Computed values

Q: What does PET-OMat-S (machine-learned potential) give for rhombohedral titanium tantalum vanadium nitride (TiTa3V2N6) [R32]?
A: The volume per atom is 9.9 Å³/atom.

Q: What does MACE-MPA-0+D3(BJ) (machine-learned potential) give for tetragonal SiS2 [P42/nmc]?
A: The volume per atom is 20.4 Å³/atom.
In the lab, SiS2 (I-42d) shows a volume of 21.34 Å³/atom (diffraction).